CaSnO3 (Pnma): calculated and measured properties

Band gap
- calculated, AM05: 2.61 eV
- calculated, an optimally tuned hybrid with spin-orbit coupling: 5.05 eV
- calculated, PBE0: 4.97 eV
- calculated, r²SCAN, corrected for spin-orbit coupling: 3.25 eV
- calculated, PBE+D3: 2.53 eV
- calculated, PBE: 2.35 eV
- calculated, PBEsol: 2.59 eV
- calculated, LDA: 2.56 eV
- calculated, MS2: 2.79 eV
- calculated, optB86b-vdW: 2.54 eV
- calculated, HSE06: 4.19 eV
- calculated, r2SCAN: 3.25 eV
- calculated, GW (G0W0 from r²SCAN): 4.78 eV
- calculated, r²SCAN+D3(BJ): 3.34 eV
- measured: 4.44 eV (optical gap, at an unstated temperature)
- measured: 4.6 eV (powder, diffuse reflectance)
- measured: 4.4 eV (powder, diffuse reflectance)

Lattice thermal conductivity at 300 K
- calculated, Boltzmann equation in the hybrid HSE06: 6.67 W/(m K)
- calculated, Boltzmann equation in r²SCAN: 6.86 W/(m K)
- calculated, Boltzmann equation in the hybrid HSE06, by the Boltzmann equation in HSE06: 6.67 W/(m K)
- calculated, r2SCAN: 6.8 W/(m K)
- measured: 0.0302 W/(cm K), or 3.02 W/(m K) (thermal conductivity, 317.9 K, specimen density 5.08 g/cm3, 0.57% water absorption, second run)
- measured: 0.03 W/(cm K), or 3 W/(m K) (thermal conductivity, ceramic, 337.4 K, sample density 5.08 g/cm3, water absorption 0.57%, longitudinal heat flow)

Static dielectric constant
- calculated, r²SCAN+D3(BJ): 15.69
- calculated, r²SCANh: 15.6
- calculated, r2SCAN: 16.3
- calculated, PBEsol: 18.64
- measured: 14 (ceramic)